{"compound": "SrPb", "space_group": "Cmcm", "method": "PBEsol", "bulk modulus [GPa]": 31}
{"compound": "Cu3Au-type ZrIr3", "method": "PBEsol", "bulk modulus [GPa]": 298}
{"compound": "fcc palladium", "system": "under an applied pressure of 2 GPa", "method": "PBEsol", "bulk modulus [GPa]": 214, "observed": "Pd (Fm-3m) at ambient pressure: bulk modulus = 189 GPa (isothermal)"}
{"compound": "HgPb3F8", "space_group": "Pm-3m", "method": "PBEsol", "bulk modulus [GPa]": 83}
{"compound": "wurtzite boron phosphide", "system": "under an applied pressure of 16 GPa", "method": "LDA", "bulk modulus [GPa]": 233, "observed": "BP (F-43m) at ambient pressure: bulk modulus = 172 GPa"}
{"compound": "BaPbMo2O8", "space_group": "I-4", "method": "PET-OMAD-S (machine-learned potential)", "bulk modulus [GPa]": 65}
{"compound": "Na2O", "space_group": "Fm-3m", "system": "at 2.5 GPa", "method": "PET-OMAD-S (machine-learned potential)", "bulk modulus [GPa]": 59, "observed": "Na2O (Fm-3m) at ambient pressure: bulk modulus = 55.6 GPa (synchrotron powder X-ray diffraction in a diamond anvil cell)"}
{"compound": "alpha-germanium", "system": "ε_biax = +0.75% in the (001) plane", "method": "PBEsol", "bulk modulus [GPa]": 65, "observed": "unstrained Ge (diamond, Fd-3m): bulk modulus = 75.2 GPa (300 K)"}